Simulation summary

At the HSE06 level, chromium tantalate (I41md, #109) shows a theoretical lowest direct bandgap of 4.04 eV. Experimentally, CrTaO4 (alloy, P42/mnm) has a band gap of 2.82 eV (UV-vis diffuse reflectance).

According to diffusion Monte Carlo on cohesion (with LDA's fixed nodes), ZnCdMg2O4 (I-42m, #121) has an E_coh (DMC) of 4.23 eV atom⁻¹.